Calculated properties

G0W0 from r2SCAN (with r2SCAN's spin-orbit coupling added) gives Ca2NbO6Y [P21/c] a calculated lowest direct G₀W₀ quasiparticle gap including SOC of 5.65 eV and a smallest vertical gap minus band gap by single-shot GW including spin-orbit effects of 0.07 eV.
r2SCAN gives Hf2GeO6 [C2/c] a V/N of 10.8 Å^3/atom.
r2SCAN predicts that AgCu3I4 [R3m] has a crystallographic density Dx of 5.75 g/cm^3, an energy relative to the most stable decomposition products of 30 meV/atom and an atomization energy per atom of 2.66 eV per atom.
r2SCAN+rVV10 predicts that As19Cs8Ga27 [R3] has a formation energy per atom of -0.45 eV per atom.
Experimentally, CrCuO2 (R-3m) has a volume of 10.91 Å³/atom (diffraction). r2SCAN+U gives 3R-CrCuO2 a V/N of 10.9 Å^3/atom.
PBEsol gives a (21-31) slab of Cd3Ga3O14SbSi2 [P321] a surface energy σ of 1.05 J m-2.
r2SCAN+rVV10 predicts that Se3Tb2 [Fddd] has a formation energy per atom of -2.19 eV per atom.
r2SCAN gives the (112) surface of Ca2HfSiO6 [P21/c] a surface energy σ of 1.40 J m-2.
r2SCAN, Reuss's bound at 300 K gives Y2Cu5Be2Al3 [C2/m] a bulk modulus in the Reuss approximation at T = 300 K from the r2SCAN meta-GGA of 106.2 GPa.
r2SCAN gives a (001) slab of Ba15GdMnO40Sc15 [P1] a surface energy σ of 0.99 J m-2.
r2SCAN predicts that a (001) slab of Au4Ta3 [I4/mmm] has a surface energy σ of 1.22 J m-2.
As measured, SrZrO3 (perovskite, Pnma) has a Young's modulus of 169.5 GPa (ceramic, pressureless sintered, nanoindentation). r2SCAN predicts that cubic SrZrO3 [Pm-3m] has a shear elastic modulus of 98 GPa and a Young modulus of 245 GPa.